With vdW-DF2, we obtain for Ge₃Si₃Sn₂ (space group Cm, monoclinic) a calculated band gap of 0.00 eV.
With WC, we obtain for GaSn (space group P6₃/mmc, hexagonal) a volume of 24.1 Å³/atom.
With HSE, we obtain for a two-dimensional (2D) nanosheet of CaH₂O₂ (in the CdH₂O₂ lattice) a calculated smallest direct gap of 5.158 eV.
Calculations on O₄PbV (space group Cmmm, orthorhombic) with GGA-PBEsol (remark: not the ground state) yield a density of states within about 0.2 eV of the Fermi level of 0.261 states/eV per atom, a spin polarisation near the Fermi level of 37.13 % and a largest spin moment on one atom of 0.718 μB.
Calculations on BGa₃Sb₄ (space group R3m, rhombohedral) with WC yield a volume of 26.3 Å³/atom.
Calculations on BiLuO₆Ti₂ (space group P4/mmm, tetragonal) (at p = 2 GPa) with DFT-LDA yield a lattice constant a of 3.805 Å, a lattice constant c of 7.793 Å, a density of 8.471 g/cm³, a mean distance to the nearest neighbour of 2.052 Å, a shortest distance from O to its first shell of neighbours of 1.876 Å and a longest distance from O to its first shell of neighbours of 2.021 Å.
With PET-MAD-S 1.6+D3(BJ) (machine-learned potential), we obtain for NaH₄N₃C₃O₄ (space group P-1, triclinic) (uniaxial [001] strain of +1%) a volume of 9.6 Å³/atom. Experimentally, unstrained NaH4N3C3O4 (P-1) has a volume of 9.97 Å³/atom (296 K, diffraction).
Calculations on Ge₅N₈Si (space group Pm, monoclinic) (+2% biaxial strain parallel to (100)) with GGA-PBEsol yield a lattice constant a of 7.914 Å, a lattice constant b of 3.115 Å, a lattice constant c of 8.148 Å, a density of 4.844 g/cm³, a mean distance to the nearest neighbour of 1.820 Å and a shortest distance from N to its first shell of neighbours of 1.746 Å.
Calculations on MgO₃Zn₂ (space group Imm2, orthorhombic) with HSE06@PBE yield a calculated smallest direct gap of 3.257 eV. When MgO3Zn2 (alloy, P63mc) is measured, the band gap is 3.99 eV (film, optical transmission).
With GGA-PBEsol, we obtain for Mn2SeTe (space group P2/m) (+3% uniaxial strain along [001], other dimensions held) a net magnetic moment of 0.00 μB/atom.
Calculations on lithium hexafluorophosphate (space group R-3, rhombohedral) (+2% biaxial strain parallel to (0001)) with GGA-PBE yield an energy relative to the unstrained cell of 0.475 meV/atom and a mean in-plane stress, positive in tension of 0.516 GPa.
Calculations on Al₅Fe₂Si₅ (space group Cmcm, orthorhombic) with GGA-PBE yield a net magnetic moment of 0.00 μB/atom.
With GGA-PBEsol, we obtain for GeLi₈O₆ (space group R-3, rhombohedral) a mean electron effective mass of 0.65 m_e.
With GGA-PBEsol, we obtain for sodium disulfide (space group F-43m, cubic) a density of states at the Fermi level of 3.623 states/eV per atom, a mean Fermi velocity of 1.217 10⁵ m/s and an energy relative to the P-62m structure of 827.7 meV/atom.
Calculations on Li2NbBiO6 (space group R-3) with PBE0@PBE yield a calculated smallest direct gap of 3.988 eV.
With RPBE, we obtain for sodium chromite (space group C2/m, monoclinic) (at p = 8 GPa) a net magnetic moment of 0.00 μB/atom.
Calculations on Eu₂SeTe (space group R-3m, rhombohedral) (-0.8% biaxial strain parallel to (0001)) with GGA-PBE yield a strain normal to the (0001) plane of 0.634 %.
With RPBE+D3, we obtain for Cl₃I₃InSb (space group P3, trigonal) (in the BiSbCl₃I₃ lattice) a calculated smallest direct gap of 2.283 eV.
Calculations on AlC₂ZnZr₄ (space group P-6m2, hexagonal) with GGA-PBE yield a formation energy of -0.63 eV/atom.
With GFN1-xTB (tight binding), we obtain for WTiS3Se (space group P3m1) (at 6 GPa) a volume of 15.7 Å³/atom.
Calculations on B₄Fe₃LuO₁₂ (space group R32, rhombohedral) with PBE+U yield a formation energy of -2.58 eV/atom.
With GGA-PBEsol, we obtain for Ba₂O₆SnTi (space group Pmm2, orthorhombic) a calculated smallest direct gap of 2.155 eV.
With r2SCANh, we obtain for AsGaIn₂Sb₂ (space group Pmn2₁, orthorhombic) (uniaxial [100] strain of +1.2%) (remark: doubtful) a calculated band gap of 0.40 eV.
Calculations on NiPd (space group R-3m, rhombohedral) with GGA-PBEsol yield a density of states within about 0.2 eV of the Fermi level of 1.599 states/eV per atom, a mean Fermi velocity of 2.885 10⁵ m/s, a spin polarisation near the Fermi level of -74.87 % and a largest spin moment on one atom of 0.771 μB.